DFT results

Q: What does LDA give for a sheet of MoVSe4 (on the lattice of MoVS4)?
A: The vacuum work function is 5.51 eV.

Q: What does PBEsol+D3 give for Al₂InN₃ (P-3m1) ((0001)-plane biaxial strain: +2%, cell clamped out of plane)?
A: The theoretical E_g^dir is 2.293 eV.

Task: estimate the GW (G0W0@PBE) result for cubic aluminium antimonide.
Answer: theoretical E_g^dir 1.990 eV
Measurements on AlSb (F-43m) find a smallest direct gap of 2.2 eV.

Task: estimate the PBE result for ordered CdSe₀.₂₅Te₀.₇₅ (P3m1) (under biaxial strain of -1% in the (0001) plane).
Answer: theoretical E_g^dir 0.295 eV

Q: What does rigid-ion Morse (force field) give for titanium orthosilicate (Cmmm) (under biaxial strain of +0.5% in the (010) plane)?
A: The atomic volume is 9.4 Å³/atom.

Q: What does PBEsol give for titanium monosilicide (Cmmm)?
A: The a-axis length is 3.631 Å, the unit cell dimension b is 4.106 Å, the unit cell dimension c is 3.786 Å, the density ρ is 4.470 g/cc, the mean NN distance is 2.623 Å and the shortest Si–X distance (X in the first shell) is 2.623 Å.
Experimentally, TiSi (FeB type, Pnma) has a density of 4.34 g/cm³.

Q: What does MACE-MPA-0 (machine-learned potential) give for lithium nitride hydride (I4₁/a) (under biaxial strain of +2% in the (100) plane)?
A: The atomic volume is 9.9 Å³/atom.
In the lab, unstrained Li4NH (I41/a) shows a volume of 9.79 Å³/atom (293 K, diffraction).

Task: estimate the PBEsol result for HgMgTe₃Zn (Imm2) (under biaxial strain of +2% in the (001) plane).
Answer: conduction-band effective mass 0.07 m_0

Task: estimate the PBEsol result for Co₆TaTi (P4/mmm) (-1% [100] uniaxial strain).
Answer: atomic volume 11.2 Å³/atom

Q: What does PBEsol give for HfMnGe (P-62m)?
A: The a-axis length is 6.536 Å, the unit cell dimension c is 3.767 Å, the density ρ is 10.94 g/cc, the mean NN distance is 2.560 Å, the shortest Mn–X distance (X in the first shell) is 2.450 Å and the longest Mn bond length in the first coordination shell is 3.023 Å.
Measurements on it find a = 6.699, c = 3.803 Å.

Task: estimate the PBEsol result for CGe₃Si₃Sn (Pm) ((001)-plane biaxial strain: +3%, cell clamped out of plane).
Answer: electronic density of states near the Fermi level (within about 0.2 eV) 0.159 states/eV per atom, E_strain 18.43 meV atom⁻¹ and average in-plane stress (tensile positive) 4.784 GPa

Q: What does PBEsol give for Ga4Al4N7P (Cm) (-2.4% biaxial strain in the (010) plane)?
A: The atomic volume is 11.5 Å³/atom.

Q: What does PBEsol give for InNi₂Sb (Pmn2₁) (-2% [010] uniaxial strain)?
A: The longest Sb bond length in the first coordination shell is 2.616 Å and the average Poisson strain is 0.974 %.

Q: What does LDA give for CoCu₂ (Fm-3m)?
A: The electronic density of states near the Fermi level (within about 0.2 eV) is 1.798 states/eV per atom, the Fermi-surface average of v_F is 1.353 10⁵ m/s, the spin polarization near E_F is -75.14 %, the elastic constant C11 is 145.9 GPa, the elastic constant C12 is 146.9 GPa and the elastic constant C44 is 1.24 GPa.

Q: What does LDA give for Al₁₂CuIr₃ (Pmm2) (under 5 GPa)?
A: The electronic density of states near the Fermi level (within about 0.4 eV) is 0.260 states/eV per atom.

Task: estimate the PET-OMat-S (machine-learned potential) result for HfCrSb2 (P-3m1) (+2% biaxial strain in the (0001) plane, other dimensions held).
Answer: E_strain 9.182 meV atom⁻¹ and average in-plane stress (tensile positive) 3.143 GPa

Task: estimate the PET-OMAD-S (machine-learned potential) result for C₅GeSi₄Sn₂ (Cm).
Answer: formation enthalpy 0.25 eV per atom

Task: estimate the PBE result for In3P2Sb (P3m1).
Answer: K_0 49 GPa

Task: estimate the MS2 result for GeLi₂MoO₆ (R-3) ([11-20]–[1-100] shear strain: +4.5%).
Answer: E_strain 7.547 meV atom⁻¹ and shear stress σ_s 5.616 GPa

Q: What does PBEsol give for AlGa₂N₃ (P3m1) (P3m1 atomic arrangement with 33% mixed pairs)?
A: The atomic volume is 11.1 Å³/atom.

Task: estimate the WC result for CsK (Pm-3m) (-3% biaxial strain in the (001) plane).
Answer: atomic volume 91.7 Å³/atom

Task: estimate the PBEsol result for ordered MgSe₀.₇₅Te₀.₂₅ (P3m1) (+0.8% [1-100] uniaxial strain).
Answer: lowest ω_opt(Γ) (< 0 if imaginary) 33.14 cm^-1, average electronic part of the relative permittivity 5.015 and long-wavelength index of refraction (isotropic average) 2.240

Q: What does PET-OMat-S+D3(BJ) (machine-learned potential) give for ordered GaTe₀.₅Se₀.₅ (R3m) (remark: without LO-TO splitting)?
A: The ω_max(Γ) is 285 cm^-1.

Task: estimate the HSE06@PBE result for a sheet of Sn2SeTe (+1% biaxial strain in its plane) (remark: doubtful: the k-points may have missed a band edge, or a crossing of bands).
Answer: theoretical E_g 1.28 eV